DFT-HSE06 run on Au₄Ag₃Sn₂(100) in C2/m, 13.1 Å thick layer finished: density of electronic states g(E) within roughly 0.2 eV on either side of the Fermi level = 0.256 states/eV per atom
DFT-PBEsol run on Mg₂Rh₉Zn in P4/mmm, Cu_Rh center (site 1 of 4), 1 in every 36 substituted finished: density of electronic states g(E) within roughly 0.4 eV on either side of the Fermi level = 1.102 states/eV per atom
r2SCAN+rVV10 run on MgMnAu14 in P4/mmm, neutral Mg-on-Au antisite (site 2 of 5), 32-atom cell finished: density of electronic states g(E) within roughly 0.4 eV on either side of the Fermi level = 0.302 states/eV per atom, spin polarization P close to the Fermi level = -8.65 %, total magnetization of the cell = 9.274 μB, maximum local spin moment = 4.474 μB
optB88-vdW run on Zr₅RuSb₃ in P6₃/mcm, neutral Ru_Zr center (7-fold site), supercell size: 36 atoms finished: density of electronic states g(E) within roughly 0.4 eV on either side of the Fermi level = 0.668 states/eV per atom
LAK run on Ta₂Ti₃Pt₃ in Cmmm (remark: doubtful: it includes the strain energy of another functional's geometry) finished: excess enthalpy over a mechanical mixture of Cmmm Ta₅Pt₃ and Cmmm Ti₅Pt₃ = 20.05 meV per atom
MACE-MPA-0 (machine-learned potential) run on BaSr₂Au₃Zn₆Ga₃ in Fmm2 finished: cell volume per atom = 22.1 A^3/atom
DFT-r2SCAN run on GaAl₃As₃Sb in Pmm2, neutral As_Ga center, vs. pure elements, 32 atoms/cell finished: formation enthalpy = 2.22 eV
mBEEF run on Co2NiAl in I-4m2 finished: density of electronic states g(E) within roughly 0.2 eV on either side of the Fermi level = 0.631 states/eV per atom, mean Fermi speed = 3.328 10⁵ m/s, spin polarization P close to the Fermi level = -51.82 %, maximum local spin moment = 1.782 μB
DFT-HSE06 run on YIr3AlB in P63/mmc finished: S-wave velocity of the polycrystalline material = 2.861 km/s, elastic Debye temperature θ_D = 384.4 K
PBEsol+DMFT run on RuIr₂Co₉ in P6̄m2 finished: max. long-lived d moment (PM state) = 0.788 μB, largest instantaneous d-electron local moment = 1.627 μB
DFT-HSE06 run on MgZn₂N₂(112̄0) in P3̄m1, 6.6 Å thick layer finished: theoretical electronic band gap = 1.72 eV
HSE03 run on LaIrZn, (11-20) film, about 11 Å thick, with Pt for the outermost Ir (remark: doubtful: this k-mesh is coarse for a metal) finished: work function = 3.35 eV
DFT-PBEsol run on MgTiNi₄ in F4̄3m, Co_Ni center, 1 in every 16 substituted finished: density of electronic states g(E) within roughly 0.4 eV on either side of the Fermi level = 0.861 states/eV per atom
MACE-MPA-0 (machine-learned potential) run on Pt4SSe5Te2 in Pm, neutral Pt vacancy (next to 1 S, 3 Se and 2 Te), 24-atom cell, from the pure elements (remark: doubtful: it includes the strain energy of another functional's geometry) finished: formation enthalpy = 2.32 eV
MS0 run on body-centered cubic tantalum finished: theoretical electronic band gap = 0.00 eV [experiment: band gap = 0 eV (a metal, no gap)]
DFT-HSE06 run on iron distannide in I4/mcm, Rh_Sn center, 1 in every 16 substituted (remark: not the ground state) finished: density of electronic states g(E) within roughly 0.4 eV on either side of the Fermi level = 0.327 states/eV per atom, spin polarization P close to the Fermi level = -11.80 %, total magnetization of the cell = 18.76 μB, maximum local spin moment = 2.736 μB
DFT-r2SCAN run on LiNbO3-type ZnTiO3 in R3c, Bi substituting for Ti, 1 in 8 finished: substitutional energy = 7.86 eV
DFT-PBEsol run on Ba₂TaRuO₆ in P4/mmm, neutral V_O center (next to 1 Ru and 1 Ta), vs. pure elements, 30 atoms/cell finished: formation enthalpy = 4.76 eV
r2SCAN-L run on Mg3HfZr12 in P4/mmm, neutral Hf-on-Mg antisite (site 2 of 2), 32-atom cell finished: density of electronic states g(E) within roughly 0.4 eV on either side of the Fermi level = 1.198 states/eV per atom
WC run on NbRh in P4/mmm finished: density of electronic states g(E) within roughly 0.4 eV on either side of the Fermi level = 0.855 states/eV per atom
mBJ run on triclinic bismuth tantalate, Mg_Bi center (site 1 of 2), 1 in every 4 substituted finished: total magnetization of the cell = 1 μB, maximum local spin moment = 0.285 μB
DFT-HSE06 run on CsPb₂Cl₅ in Immm finished: cell volume per atom = 31.9 A^3/atom [experiment: CsPb2Cl5 (I4/mcm): volume = 30.19 Å³/atom (223 K, diffraction)]
DFT-r2SCAN run on BaAuZn2Si in I4mm, (100) surface, 8.8 Å film finished: work function = 3.46 eV
r2SCAN+D3(BJ) run on SbSe₂ in C2/m finished: density = 5.671 g/cm3, mean nearest-neighbour distance = 2.523 Å, cell length a = 16.30 Å, b lattice parameter = 4.057 Å, unit cell dimension c = 12.17 Å, ∠(a, c) of the conventional cell = 125.5 deg